First-principles data

Q: What does HISS give for Cu2 Mg1 Sr1 Zn2 in P-3m1 (at the lattice parameters of SrMgAu2Zn2) (remark: without LO-TO splitting)?
A: The ω_max(Γ) is 218 cm^-1.

Q: What does MS0 give for H1 La1 O1 in R-3m?
A: The heat of formation is -2.43 eV atom⁻¹.

Q: What does DFT (PBEsol) give for Hf2 N2 Se1 in Immm?
A: The incompressibility is 137 GPa.

Q: What does r2SCAN meta-GGA give for MnIr3 in P2/m?
A: The heat of formation is -0.22 eV atom⁻¹.

Q: What does DFT (PBEsol) give for Ag2 Hg1 Se4 Si1 in Pmn21?
A: The density ρ is 6.306 g/cc, the nearest-neighbor distance averaged over all atoms is 2.406 Å, the lattice parameter a is 8.083 Å, the unit cell dimension b is 7.209 Å, the lattice constant c is 6.872 Å and the average distance from Se to its 4 nearest neighbors is 2.546 Å.

Task: estimate the DFT-LDA result for chalcopyrite ZnSnAs2 in I-42d.
Answer: lowest zone-centre optic mode frequency (negative when imaginary) 60.93 cm^-1

Q: What does PET-OMat-S (machine-learned potential) give for ordered Cd0.5Mg0.5Se0.25Te0.75 in R3m?
A: The mean atomic volume is 33.5 Å³/atom.

Q: What does MS2 give for Al1 Cu1 Ti2 in P4/mmm?
A: The density of states within about 0.2 eV of the Fermi energy is 1.163 states/eV per atom and the ⟨vF⟩ is 2.980 10⁵ m/s.

Task: estimate the DFT (PBEsol) result for L12 Pd3Sn (+3% biaxial (110) strain at constant perpendicular cell length).
Answer: theoretical Eg 0.00 eV

Q: What does SevenNet-0 (machine-learned potential) give for HfZr2SiO8 in I-42m?
A: The polycrystalline shear modulus in the Voigt-Reuss-Hill approximation is 38.32 GPa, the E_VRH is 108.5 GPa, the single-crystal elastic constant C11 is 292.2 GPa, the single-crystal elastic constant C12 is 233.5 GPa, the single-crystal elastic constant C13 is 137.1 GPa and the single-crystal elastic constant C33 is 323.3 GPa.

Q: What does DFT-LDA give for Pb1 S2 Sr1 in P4/mmm?
A: The theoretical Eg is 0.63 eV.

Q: What does HSE06 hybrid DFT give for Cd1 Fr2 Te2 in Ibam?
A: The theoretical Eg^dir is 2.422 eV.

Q: What does HSEsol give for Cu5 Pd3 in Cmmm (under uniaxial strain of +1.6% in the [001] direction) (remark: doubtful: it relaxed to a cell whose proportions differ from the given one's by over 8%)?
A: The theoretical Eg is 0.00 eV.

Q: What does r2SCAN meta-GGA give for Co6 Sc4 Ti1 V1 in C2/m (remark: doubtful)?
A: The Co-site bond distance averaged over the first neighbor shell is 2.817 Å.

Task: estimate the r2SCAN meta-GGA result for ordered Mg0.25Cd0.75S0.75Se0.25 in P3m1 (under 1 GPa pressure).
Answer: mean atomic volume 25.1 Å³/atom

Task: estimate the SG4 result for Ag1 Al4 Cu1 Si2 Sr2 in C2.
Answer: density of states within about 0.4 eV of the Fermi energy 0.234 states/eV per atom

Task: estimate the r2SCAN meta-GGA result for ordered AlP0.75As0.25 in R3m (ε_biax = -0.5% in the (0001) plane).
Answer: mean atomic volume 20.9 Å³/atom

Experimentally, unstrained BP (F-43m) has a volume of 11.77 Å³/atom (diffraction).
Task: estimate the GFN1-xTB (tight binding) result for wurtzite boron monophosphide (ε_biax = -1% in the (0001) plane).
Answer: mean atomic volume 11.8 Å³/atom

Q: What does HSE06 hybrid DFT give for ordered Mg0.6Hg0.4Te in R3m (under 4 GPa pressure)?
A: The ΔV/V is -8.279 %.

Task: estimate the HSE06 hybrid DFT result for Al3 Ga1 N3 P1 in Cm (ε_biax = +1.5% in the (010) plane).
Answer: elastic strain energy 5.514 meV per atom and average of the two in-plane principal stresses (tension taken as positive) 4.535 GPa

Task: estimate the DFT (PBEsol) result for Nb2Mo3N5 in P-6m2.
Answer: incompressibility 361 GPa

Task: estimate the HSE06+D3 result for As1 S3 Zn1 in C2/m.
Answer: lattice parameter a 6.073 Å, unit cell dimension b 10.53 Å, lattice constant c 6.915 Å, density ρ 3.727 g/cc, nearest-neighbor distance averaged over all atoms 2.231 Å and β angle of the conventional unit cell 107.5 degrees

Measurements on TaP2 (C2/m) find a density of 8.521 g/cm³ (X-ray) and a = 8.869, b = 3.269, c = 7.499 Å (single crystal, single-crystal X-ray diffraction, on the paper's own axes).
Task: estimate the r2SCAN meta-GGA result for tantalum diphosphide (TaP2) in C2/m.
Answer: density ρ 8.435 g/cc, nearest-neighbor distance averaged over all atoms 2.456 Å, lattice parameter a 8.862 Å, unit cell dimension b 3.292 Å, lattice constant c 7.520 Å and β angle of the conventional unit cell 119.3 degrees

Task: estimate the DFT (PBEsol) result for LiZrCu4 in F-43m.
Answer: heat of formation -0.11 eV atom⁻¹

Task: estimate the DFT-LDA result for ordered Si0.125Ge0.875 in P-4m2.
Answer: lowest zone-centre optic mode frequency (negative when imaginary) 72.75 cm^-1

Q: What does DFT (PBEsol) give for Be1 Cd2 Te3 in P3m1 (at the lattice parameters of BeZn2Te3)?
A: The theoretical Eg is 1.37 eV.

Task: estimate the r2SCAN meta-GGA result for BeCdSn2SbAs3 in Cm.
Answer: density ρ 5.524 g/cc, nearest-neighbor distance averaged over all atoms 2.428 Å, lattice parameter a 8.508 Å, unit cell dimension b 8.517 Å, lattice constant c 7.202 Å and β angle of the conventional unit cell 125.6 degrees

Q: What does DFT (PBEsol) give for cubic antiperovskite Fe3ZnC?
A: The density of states within about 0.4 eV of the Fermi energy is 0.842 states/eV per atom, the spin polarization near EF is -46.33 % and the highest spin moment of any atom is 1.359 μ_B.

Q: What does r²SCANh give for Hf1 O6 Pt2 in P-31m?
A: The theoretical Eg^dir is 2.978 eV.

Q: What does rVV10 give for Sb2Sc2SeS3Te2 in Cm (remark: doubtful)?
A: The hole effective mass (harmonic mean over directions) is 0.400 m₀.

Q: What does OFR2 give for Cu2 Sc1 in P6/mmm (at the lattice parameters of ScZn2)?
A: The density of states within about 0.2 eV of the Fermi energy is 0.722 states/eV per atom and the ⟨vF⟩ is 4.370 10⁵ m/s.

Q: What does MACE-MPA-0 (machine-learned potential) give for Ag1 Ba1 O4 P1 in I-4?
A: The heat of formation is -2.25 eV atom⁻¹.